## Ba3Sb2O8 (space group R-3m, #166), (0001) plane strained biaxially by -2.4%
PBEsol results
volume: 16.6 Å³/atom

## Zr4HfGa (space group P4/mmm, #123)
PET-OMAD-S (machine-learned potential) results
remark: doubtful: it relaxed to a cell whose proportions differ from the given one's by over 8%
frequency of the highest optical mode at Γ in the computed cell: 232.5 cm-1

## Mo6RuAl (space group Pm-3, #200)
PET-MAD-S 1.6 (machine-learned potential) results
formation energy from the elements: -0.14 eV per atom

## Al2Se5 (space group I4/m, #87), (001) plane strained biaxially by -0.5%
r2SCAN results
lattice parameter along the a axis: 7.392 Å
unit cell dimension c: 6.412 Å
D_calc: 4.255 g/cm³
⟨dNN⟩: 2.453 Å
minimum distance from Al to its nearest neighbors: 2.416 Å
longest Al–X distance (X = first-shell neighbor): 2.416 Å

## BeCd3STe3 (space group P3m1)
PBE0+SOC results
calculated band gap: 1.60 eV

## beta-germanium(IV) nitride (space group P6_3/m, #176), strained +1.2% in shear between [1-100] and [11-20]
HSE06+BSE results
index of refraction n at a wavelength of 589 nm accounting for electron-hole attraction: 2.214
measured: unstrained Ge3N4 (Fd-3m): refractive index = 2.4 (Brillouin scattering combined with laser ultrasonics)

## Sr2PdPtBi2 (space group Pc, #7)
r²SCAN+D3(BJ)-ATM results
DOS near EF (about ±0.4 eV): 0.411 states/eV per atom

## Ta2Mo (space group Fmmm, #69)
optB86b-vdW results
DOS near EF (about ±0.2 eV): 0.908 states/eV per atom
average band velocity magnitude at EF: 5.810 10⁵ m/s

## ordered Mg0.5Zn0.5S0.5Se0.5 (space group R3m, #160), (10-10) plane strained biaxially by -1.5%
r2SCAN results
strain energy per atom: 3.335 meV/atom
mean in-plane normal stress in the tension-positive convention: -1.578 GPa

## ordered Ga1.5Al0.5P0.5As0.5Bi (space group Pmm2, #25)
PBEsol results
volume: 26.2 Å³/atom

## HfPtNiZn (space group F-43m, #216)
PET-OMat-S (machine-learned potential) results
remark: without LO-TO splitting
ω_max(Γ): 159 cm-1

## ordered W1.5Mo1.5Rh (space group P-4m2, #115)
r2SCAN results
D_calc: 14.23 g/cm³
⟨dNN⟩: 2.779 Å
lattice parameter along the a axis: 3.944 Å
unit cell dimension c: 7.840 Å
average distance from the Rh site to its 12 nearest neighbors: 2.783 Å

## NiO (nickel(II) oxide) (space group P4_2/mmc, #131)
r2SCAN results
volume: 9.7 Å³/atom
measured: NiO (Fm-3m): volume = 9.11 Å³/atom (diffraction)

## In6N3PAs2 (space group P31m), at 8 GPa
r²SCAN+D3(BJ)-ATM results
DOS near EF (about ±0.4 eV): 0.119 states/eV per atom

## KRbMg3GeP4 (space group P2, #3)
evGW@r²SCAN results
calculated band gap: 2.33 eV

## NaAu3TiTe4 (space group P-43m, #215)
AM05+SOC results
remark: doubtful: it includes the strain energy of another functional's geometry
formation energy from the elements: -0.38 eV per atom

## RbI2 (space group I4/mmm, #139)
HSE06 results
D_calc: 3.435 g/cm³
⟨dNN⟩: 3.269 Å
lattice parameter along the a axis: 5.116 Å
unit cell dimension c: 25.07 Å
d_avg (I site to first-shell neighbours): 3.058 Å

## ZrTe2Cl2 (space group C2/m, #12)
vdW-DF3-opt1 results
volume: 27.1 Å³/atom

## tetragonal rutile stannic oxide, strained +1.5% in shear between [001] and [110]
AM05 results
calculated minimum direct band gap: 0.922 eV
measured: unstrained SnO2 (P42/mnm): band gap = 3.6 eV (bulk)

## Y2TiInN (space group P4/mmm, #123), constrained to the Y2HfInN lattice
HSE12s results
largest atomic spin magnetic moment: 1.113 μB

## NaFeO6Br (space group P312, #149), constrained to the NaFeO6I lattice
HSE06 results
total magnetic moment per atom: 0.22 Bohr magnetons per atom

## pyrophyllite dehydroxylate (Al2Si4O11), +1.5% [010] uniaxial strain, lateral dimensions fixed
DD-r²SCANH results
calculated minimum direct band gap: 8.789 eV

## MgRh5 (space group R32, #155), (0001) plane strained biaxially by -2.4%
WC results
DOS near EF (about ±0.2 eV): 1.398 states/eV per atom

## Ca4PAsI2 (space group P2/m, #10)
PBEsol results
average distance d_avg from Ca to the 3 nearest atoms: 2.852 Å

## ordered Sc0.25In0.25Al0.5N (space group P2/m, #10)
PBEsol results
volume: 10.1 Å³/atom

## LiYSn2 (space group I4/mmm, #139)
HSE06 results
calculated band gap: 0.00 eV

## AuIn5S4Se4 (space group P-42m)
r2SCAN results
calculated band gap: 0.42 eV

## HfZrCu2 (space group P4mm)
PBEsol results
remark: without LO-TO splitting
ω_max(Γ): 206 cm-1

## ordered Ge0.375Si0.625 (space group P-43m, #215)
GFN1-xTB (tight binding) results
volume: 22.8 Å³/atom

## Al7N3Sb4 (space group R3)
PBEsol results
bulk modulus: 88 GPa

## B2PSb (space group R3m, #160), -1% [11-20] uniaxial strain
PBEsol results
strain energy per atom: 1.220 meV/atom
uniaxial stress (tension positive): -2.695 GPa

## ordered Ta0.2Nb0.8 (space group R-3m, #166), constrained to the TaMo4 lattice
r2SCAN results
remark: without LO-TO splitting
ω_max(Γ): 236 cm-1